With PBE, we obtain for zirconium nitride (P6₃/mmc) (remark: doubtful) a mean distance to the nearest neighbour of 2.293 Å, a lattice constant c of 5.481 Å and a mean distance from the Zr site to its 6 nearest neighbours of 2.293 Å.

With rVV10, we obtain for Ga₂NP (P3̄m1) (at 3 GPa) a lattice constant a of 3.241 Å, a lattice constant c of 14.91 Å, a density of 4.516 g/cm³, a mean distance to the nearest neighbour of 2.146 Å, a shortest distance from N to its first shell of neighbours of 1.871 Å and a longest distance from N to its first shell of neighbours of 1.871 Å.

Calculations on Ga₅AlN₆ (P31m) (+1.5% biaxial strain in the (0001) plane) with PBE yield a lowest optical phonon at the zone centre (negative if imaginary) of 145.3 cm⁻¹, a mean electronic relative permittivity of 5.817 and a long-wavelength refractive index (mean over directions) of 2.412.

Calculations on T′-La₂PdO₄ (I4/mmm) (at 8 GPa) with r²SCAN yield a lattice constant a of 4.015 Å, a lattice constant c of 12.22 Å, a density of 7.560 g/cm³, a mean distance to the nearest neighbour of 2.205 Å, a shortest distance from La to its first shell of neighbours of 2.353 Å and a longest distance from La to its first shell of neighbours of 2.353 Å. Measurements on La2PdO4 (I4/mmm) at ambient pressure find a = 4.055, c = 12.62 Å (diffraction) and a density of 7.177 g/cm³ (powder, X-ray).

Calculations on indium antimonide (F4̄3m) (on the lattice of GaSb) with LDA yield a bulk modulus of 108 GPa. Experiment gives unstrained InSb (zincblende, F-43m) a bulk modulus of 47.4 GPa.

With PET-MAD-S 1.6 (machine-learned potential), we obtain for ordered Ge₀.₇₅Si₀.₂₅O₂ (C2) (+2% biaxial strain in the (001) plane, other dimensions held) an energy relative to the unstrained cell of 1.825 meV/atom and a mean in-plane stress, positive in tension of 0.989 GPa.

With RPBE, we obtain for FeGe2 (Fmmm) a net moment of 0.00 μB per atom.

With MACE-MPA-0+D3(BJ) (machine-learned potential), we obtain for Mg₂SnSiN₄ (I4̄) (+3% biaxial strain in the (100) plane, other dimensions held) an energy relative to the unstrained cell of 21.30 meV/atom and a mean in-plane stress, positive in tension of 8.685 GPa.

With PET-OMAD-S (machine-learned potential), we obtain for a two-dimensional structure of SnGeSSe (+2% biaxial strain in its plane) an energy relative to the unstrained cell of 5.384 meV/atom and a mean in-plane stress, positive in tension of 0.932 N/m.

With PBEsol, we obtain for MgFeO₃ (R3̄) (-1% uniaxial strain along [0001]) a lattice constant a of 4.913 Å, a lattice constant c of 13.44 Å, a density of 4.546 g/cm³, a mean distance to the nearest neighbour of 1.895 Å, a shortest distance from Fe to its first shell of neighbours of 1.868 Å and a longest distance from Fe to its first shell of neighbours of 1.877 Å.

With LDA, we obtain for fluorite-type cobalt disilicide (-1.5% biaxial strain in the (111) plane, other dimensions held) (remark: without LO-TO splitting) a top optical phonon of 376 cm⁻¹.

With PBEsol, we obtain for MgHg₄Se₃Te₂ (R3m) a volume of 30.7 Å³ per atom.

With PET-OMat-S (machine-learned potential), we obtain for Bi₂SbTe₃ (P3̄m1) (remark: without LO-TO splitting) a top optical phonon of 113 cm⁻¹.

Calculations on aluminum selenide (R3) (+0.75% biaxial strain in the (0001) plane) with PBE0@PBE yield a theoretical smallest direct gap of 2.679 eV. Measurements on unstrained Al2Se3 (wurtzite, P63mc) find a band gap of 3.1 eV (298 K).

Calculations on Li₆FePb₂ (P6̄2m) with MACE-MPA-0 (machine-learned potential) yield a lowest optical phonon at the zone centre (negative if imaginary) of -30.57 cm⁻¹.

With PW91, we obtain for TiNbO₄ (P4̄m2) (at 6 GPa) a density of states within about 0.2 eV of the Fermi level of 0.697 states/eV per atom, a spin polarisation near the Fermi level of 86.31 % and a largest spin moment on one atom of 0.458 μB.